Simulation summary

## wurtzite BeO in #186
HSE06@PBE results
theoretical smallest direct gap: 9.508 eV
experimental value: band gap 10.59 eV (ground-state structure, not zinc-blende)

## Ba₃B₂As₄ in #19, under 4 GPa
revPBE+D3(BJ) results
theoretical smallest direct gap: 1.038 eV

## zinc-blende AlP
DFT-HSE06 results
theoretical smallest direct gap: 4.181 eV
experimental value: smallest direct gap 3.63 eV (zincblende, at zone centre, extrapolated to 0 K)

## HgBe₃S₂Se₂ in #25, (010) biaxial strain, ε = +1%
HSE06@PBE results
theoretical smallest direct gap: 2.420 eV

## zinc-blende BN, (001) biaxial strain, ε = -2.4%
DFT-PBE results
theoretical smallest direct gap: 8.775 eV
experimental value: BN (hexagonal (h-BN), P63/mmc): smallest direct gap 6.4 eV (film, 300 K, photocurrent spectroscopy)

## Tl₂LiInCl₆ in #164, under uniaxial strain of +1% in the [0001] direction
HSE06@PBE results
theoretical smallest direct gap: 4.906 eV

## hexagonal LaCl₃, under 6 GPa
PBE0@PBE results
theoretical smallest direct gap: 7.480 eV
experimental value: LaCl3 (P63/m) at ambient pressure: band gap 7.0 eV

## InS in C2/m, +2% biaxial strain in the (010) plane
DFT-HSE06 results
theoretical smallest direct gap: 1.839 eV
experimental value: unstrained InS (Pnnm): smallest direct gap 2.45 eV (single crystal, 290 K, electroreflectance)

## NaI in #225, under 1 GPa
GW (G0W0@PBE) results
theoretical smallest direct gap: 5.705 eV
experimental value: NaI (Fm-3m) at ambient pressure: band gap 5.8 eV

## LiBaB₃S₆ in #9, (001) biaxial strain, ε = +1%
HSE06@PBE results
theoretical smallest direct gap: 4.024 eV

## LiZnN in #216, (110) biaxial strain, ε = -0.8%
GW (G0W0@PBE) results
theoretical smallest direct gap: 1.488 eV
experimental value: unstrained LiZnN (F-43m): band gap 1.98 eV (photoacoustic spectroscopy)

## Ru₄Ge₃C in #146
PBE+rVV10L results
remark: doubtful: the gap is so narrow that the bands may be crossed or inverted
theoretical smallest direct gap: 0.153 eV